hybrid DFT (HSE06) gives a sheet of ScSbSeTe2 a calculated widest gap near the Fermi level of 1.685 eV and a calculated gap between filled and empty levels of 1.685 eV.

hybrid DFT (HSE06) gives Ga2Al5P4Sb3 in R3m, rhombohedral a calculated widest gap near the Fermi level of 0.638 eV and a calculated gap between filled and empty levels of 0.638 eV.

DFT (r2SCAN) predicts that a neutral S-on-Ge antisite in CuCrGeS4 in C2/m (28-atom cell) has a calculated widest gap near the Fermi level of 0.484 eV and a calculated gap between filled and empty levels of 0.484 eV.

hybrid DFT (HSE06) gives Sr3Ca15Bi2Te16 in C2/m, monoclinic (middle pair) (remark: doubtful: a missing or small moment may come from starting with too little spin, or none) a calculated widest gap near the Fermi level of 1.667 eV and a calculated gap between filled and empty levels of 0.000 eV.

DFT-PBEsol predicts that Al incorporated on the Ga sublattice (AlGa) in Sc3GaO6 in Cmc2_1, orthorhombic (1 in 4) has a calculated widest gap near the Fermi level of 4.019 eV and a calculated gap between filled and empty levels of 4.019 eV.

DFT (r2SCAN) gives neutral Al on the Sc site (AlSc) in Lu2ScAlO6 in C2/m, monoclinic (40-atom cell) a calculated widest gap near the Fermi level of 4.596 eV and a calculated gap between filled and empty levels of 4.596 eV.

TM gives the neutral O self-interstitial (O_i) in MgCrO4 in C2/m, monoclinic (24-atom cell) a calculated widest gap near the Fermi level of 1.619 eV and a calculated gap between filled and empty levels of 1.619 eV.

r2SCAN0 predicts that Cd incorporated on the Zn sublattice (CdZn) in Zn4SnGeO8 in I-4m2, tetragonal (1 in 8) has a calculated widest gap near the Fermi level of 3.627 eV and a calculated gap between filled and empty levels of 3.627 eV.

DD-PBE0 gives Mo2SSe2Te in P3m1, trigonal a calculated widest gap near the Fermi level of 0.788 eV and a calculated gap between filled and empty levels of 0.788 eV.

hybrid DFT (HSE06) predicts that Ag substituting for Ge in GeSe2 in I-42d (1 in 10) has a calculated widest gap near the Fermi level of 1.662 eV and a calculated gap between filled and empty levels of 0.000 eV. In experiments on undoped GeSe2 (amorphous), the optical gap is 2.25 eV.

r2SCANh gives a neutral vacant Se site (VSe) (site 4 of 5) in Pb2Se5 in P1, triclinic (35-atom cell) a calculated widest gap near the Fermi level of 1.063 eV and a calculated gap between filled and empty levels of 1.063 eV.

DD-RSH-CAM predicts that Sb substituting for P in Ga4Al2PAs5 in R3 (1 in 4) has a calculated widest gap near the Fermi level of 1.722 eV and a calculated gap between filled and empty levels of 1.722 eV.

r2SCAN0 predicts that Se incorporated on the O sublattice (SeO) (site 1 of 3) in ZnSiO3 in Ibam, orthorhombic (1 in 24) has a calculated widest gap near the Fermi level of 5.617 eV and a calculated gap between filled and empty levels of 5.617 eV.

HSE06+D3(BJ) predicts that ZnSb2Te in R3m has a calculated widest gap near the Fermi level of 0.333 eV and a calculated gap between filled and empty levels of 0.333 eV.

PBE0 predicts that neutral interstitial Cu (Cu_i) in RbSbO2 in C2/c, monoclinic (32-atom cell) has a calculated widest gap near the Fermi level of 1.886 eV, a calculated gap between filled and empty levels of 1.649 eV, a net spin moment of the cell of 1 μB and a largest spin moment on one atom of 0.062 μB.

DSH gives Si incorporated on the As sublattice (SiAs) in Li4BaAs2 in R-3m, rhombohedral (1 in 14) a calculated widest gap near the Fermi level of 0.963 eV and a calculated gap between filled and empty levels of 0.000 eV.

TPSSh predicts that neutral In on the Ga site (InGa) (site 2 of 2) in In3Ga2Al2As7 in P1, triclinic (28-atom cell) has a calculated widest gap near the Fermi level of 1.108 eV and a calculated gap between filled and empty levels of 1.108 eV.

DFT-PBEsol predicts that Mg3VO4 in Cmmm, orthorhombic has a calculated widest gap near the Fermi level of 0.929 eV and a calculated gap between filled and empty levels of 0.929 eV.

DFT (r2SCAN) predicts that Bi incorporated on the Sb sublattice (BiSb) (7-fold site) in Ba5Sb4 in P2_1/c, monoclinic (1 in 16) has a calculated widest gap near the Fermi level of 0.492 eV and a calculated gap between filled and empty levels of 0.492 eV.

HISS predicts that a neutral vacant Cl site (VCl) (site 2 of 2) in CsScTl2Cl6 in R3, rhombohedral (30-atom cell) (remark: doubtful: the run may have ended in a false, metastable or unconverged electronic or spin state) has a calculated widest gap near the Fermi level of 4.795 eV, a calculated gap between filled and empty levels of 0.000 eV and a largest spin moment on one atom of 0.372 μB.

rVV10 predicts that Mn2GeI6 in P-31m, trigonal (remark: not the ground state) has a calculated widest gap near the Fermi level of 1.363 eV and a calculated gap between filled and empty levels of 1.363 eV.

hybrid DFT (HSE06) gives B substituting for Zn in KLiZnO2 in C2/m (1 in 6) a calculated widest gap near the Fermi level of 3.473 eV and a calculated gap between filled and empty levels of 0.000 eV.

hybrid DFT (HSE06) gives As substituting for S (site 2 of 3) in Cu2ZnSnS3Se in P1 (1 in 12) a calculated widest gap near the Fermi level of 0.820 eV.

HISS predicts that Ba2F2BrI in P4mm, tetragonal has a calculated widest gap near the Fermi level of 5.833 eV and a calculated gap between filled and empty levels of 5.833 eV.

hybrid DFT (HSE06) gives MgCd3SeTe3 in R3m, rhombohedral a calculated widest gap near the Fermi level of 1.629 eV and a calculated gap between filled and empty levels of 1.629 eV.

hybrid DFT (HSE06) gives CaNi4O8 in R-3m (remark: doubtful) a calculated widest gap near the Fermi level of 1.485 eV.

hybrid DFT (HSE06) gives Zn incorporated on the Ge sublattice (ZnGe) in orthorhombic MgGeN2 (1 in 8) a calculated widest gap near the Fermi level of 2.582 eV, a calculated gap between filled and empty levels of 1.052 eV, a net spin moment of the cell of 2 μB and a largest spin moment on one atom of 0.505 μB. Measurements on MgGeN2 (Pna21) find a band gap of 4.28 eV (film, optical transmittance).

hybrid DFT (HSE06) predicts that neutral interstitial H (H_i) in CaInCl3 in Cmcm, orthorhombic (30-atom cell) has a calculated widest gap near the Fermi level of 1.634 eV, a calculated gap between filled and empty levels of 1.188 eV, a net spin moment of the cell of 1 μB and a largest spin moment on one atom of 0.265 μB.

MN15 gives BiSb3Te3 in C2/m, monoclinic (remark: doubtful) a calculated widest gap near the Fermi level of 0.485 eV and a calculated gap between filled and empty levels of 0.485 eV.

DFT (r2SCAN) gives K2TeBr6 in P2_1/c, monoclinic a calculated widest gap near the Fermi level of 2.455 eV and a calculated gap between filled and empty levels of 2.455 eV. As measured, it has an optical gap of 2.17 eV (optical).

hybrid DFT (HSE06) predicts that Al incorporated on the Ga sublattice (AlGa) (site 3 of 4) in Ga2AsSb in Pmn2_1, orthorhombic (1 in 16) has a calculated widest gap near the Fermi level of 0.697 eV and a calculated gap between filled and empty levels of 0.697 eV. Measurements on undoped GaAs0.5Sb0.5 (alloy, F-43m) find a band gap of 0.81 eV.

hybrid DFT (HSE06) predicts that a neutral vacant O site (VO) (site 2 of 6) in Al4GeSiO10 in Amm2, orthorhombic (48-atom cell) has a calculated widest gap near the Fermi level of 3.314 eV and a calculated gap between filled and empty levels of 3.314 eV.